Computed values

FeGa3 (space group P42/mnm) by HISS → theoretical VBM–CBM gap 1.06 eV
titanium sulfide (Ti2S) (space group P63/mmc) by LDA → E_form -1.18 eV atom⁻¹
B11 TiAu (space group P4/nmm) by vdW-DF3-opt1 → atomic volume 16.6 Å3/atom [experiment: TiAu (Pm-3m): volume 17.23 Å³/atom (diffraction)]
In3BP3As (space group Amm2) by PBEsol → atomic volume 22.1 Å3/atom
TaMoAu2 intermetallic (space group Cmmm) by LDA → density of electronic states g(E) within roughly 0.2 eV on either side of the Fermi level 0.821 states/eV per atom, Fermi-surface average of vF 4.351 10⁵ m/s
MoGeSi (space group P4/mmm) by vdW-DF2 → density of electronic states g(E) within roughly 0.2 eV on either side of the Fermi level 0.221 states/eV per atom, isotropic shear modulus μ (Hill approximation) 119.2 GPa, VRH Young's modulus 274.6 GPa, C11 268.6 GPa, C12 70.15 GPa, C13 55.31 GPa
LaAuCu4 intermetallic (space group F-43m) by HSE06 → atomic volume 16.2 Å3/atom
β-tungsten monoboride (space group Cmcm), -2.4% uniaxial strain along [010] by HISS → frequency of the lowest Γ-point optical mode (negative values denote imaginary frequencies) 173.1 1/cm